First-principles data

* TiPt3S3Te5 in Cm: rev-vdW-DF2 computed band gap 0.00 eV
* Ag2SiTe3(010) surface in P21/c, 7.3 Å film: WC computed band gap 0.47 eV
* RbKCaH4(100) surface in I4mm, 8.8 Å film: DFT-LDA computed band gap 2.96 eV
* Pt5Zn4Ga(101) surface in P4/mmm, 5.6 Å film: HSE06 hybrid DFT computed band gap 0.00 eV
* BaSrCdPBi in Cmc21, (100) surface, 6.9 Å film: DFT (PBEsol) computed band gap 0.22 eV
* Ag2B2SSe3 in C2, (100) surface, 13.5 Å film: HSE06 hybrid DFT computed band gap 2.67 eV
* indium(III) sulfide(010) surface in Fddd, 8.0 Å film: r2SCAN meta-GGA computed band gap 1.30 eV; vs experiment: bulk In2S3 (β, I41/amd): band gap 2.1 eV (indirect)
* CdHgZn2Te4(010) surface in Cm, 4.4 Å film: HSE06 hybrid DFT computed band gap 3.00 eV
* ZrTi3Pd4In2Sb2 in C2: DFT (PBEsol) computed band gap 0.47 eV
* La2SnSe5, (100)-oriented slab, about 12 Å thick (on the ordered crystal's own axes): rev-vdW-DF2 computed band gap 0.00 eV
* Bi3InSe6 in Cmc21: PBEsol+D3(BJ) computed band gap 0.73 eV; vs experiment: Bi1.5In0.5Se3 (alloy, R-3m): band gap 0.6 eV (film, optical)
* K2GeI4 in Fmmm: evGW0@r²SCAN computed band gap 1.29 eV
* Au2Ni3Sn2(10-11) surface in R-3m, 11.0 Å film: HSE12s computed band gap 0.00 eV
* NbTi2C3(10-10) surface in P-3m1, 5.3 Å film: r2SCAN meta-GGA computed band gap 0.00 eV
* WTiO4(110) surface in Pmc21, 3.6 Å film: r²SCAN+rVV10 computed band gap 0.61 eV
* Sc4TaNb3O16 in C2: HSE06 hybrid DFT computed band gap 4.91 eV
* PdAg5Sn2 in P3m1, (11-20) surface, 4.6 Å film: HSE06 hybrid DFT computed band gap 0.00 eV
* Bi4Se3S5 in Cm: rMS-RPBEl computed band gap 1.19 eV
* MnAsSe, (001)-oriented slab, about 8 Å thick (on the ordered crystal's own axes), with Bi for the outermost As: v2-sregTM (remark: doubtful: the gap is so narrow that the bands may be crossed or inverted) computed band gap 0.10 eV
* MgV4AlC2(11-20) surface in P-6m2, 4.4 Å film: HSE06 hybrid DFT computed band gap 0.00 eV
* CaMg2Cu2 in Cmc21, (010) surface, 9.0 Å film: HSE06 hybrid DFT computed band gap 0.00 eV
* EuRhSi3 in I4mm: HSE06 hybrid DFT computed band gap 0.00 eV
* Ru2IrO6, (0001)-oriented slab, about 8 Å thick ({111} on the underlying cubic axes): rVV10 computed band gap 0.00 eV
* Ba4SbBiO(100) surface in I4mm, 10.4 Å film: DFT (PBEsol) computed band gap 0.43 eV